Simulation summary

1. orthorhombic IrPtSi2 (Pmn21), -2% biaxial strain in the (001) plane: PBE calculated band gap Eg 0.0 eV
2. monoclinic CLi4O6Zr (C2), on the lattice of Li4TiCO6: r2SCAN effective mass of electrons 1.58 m₀
3. tetragonal BaCaFe2O6 (P4/mmm), spins ferromagnetic: RPBE (remark: doubtful) DOS within ~0.2 eV of EF 0.206 states/eV per atom, spin polarization P close to the Fermi level -24.65 %
4. rhombohedral C5Si4Sn (R3m): GFN1-xTB (tight binding) effective mass of electrons 0.60 m₀
5. orthorhombic AlF5Mn (Cmcm), spins ferromagnetic: PBEsol lattice parameter a 3.616 angstrom, cell length b 9.919 angstrom, length of lattice vector c 9.558 angstrom, crystal density 3.427 g/cm3, mean nearest-neighbor separation 1.840 angstrom; vs expt.: AlF5Mn (Ama2): density = 3.52 g/cm³ (pycnometry); AlF5Mn (Cmcm): a = 3.584, b = 9.854, c = 9.537 Å (diffraction, on the paper's own axes)
6. tetragonal Al2CuIrPt2 (P-4m2): PBE (remark: doubtful) DOS within ~0.2 eV of EF 0.448 states/eV per atom
7. GeSi9 (R3m), +2% uniaxial strain along [1-100]: r2SCAN (remark: doubtful: the k-points may have missed a band edge, or a crossing of bands) effective mass of electrons 0.29 m₀
8. rhombohedral AlGa3Mg2O8 (R-3m): SevenNet-l3i5 (machine-learned potential) formation energy per atom -2.3 eV per atom
9. hexagonal AlNaO4Si (P63): PBE crystal density 2.329 g/cm3, mean nearest-neighbor separation 1.762 angstrom, lattice parameter a 5.124 angstrom, length of lattice vector c 8.911 angstrom, average of the 9 shortest interatomic distances from the Na site 2.856 angstrom; vs expt.: AlNaO4Si (high nepheline, orthorhombic): density = 2.47 g/cm³ (293 K)
10. orthorhombic GeO6Si2 (C222), +1% biaxial strain in the (010) plane: HSE06@PBE calculated minimum vertical band gap 6.572 eV
11. trigonal BHf4Mo2N (P-3m1), at 4 GPa: PBE DOS within ~0.2 eV of EF 0.887 states/eV per atom
12. α-tin (Fd-3m), -0.5% biaxial strain in the (001) plane: PBEsol volume 35 Å³ per atom; vs expt.: unstrained Sn (Fd-3m): volume = 34.19 Å³/atom (diffraction)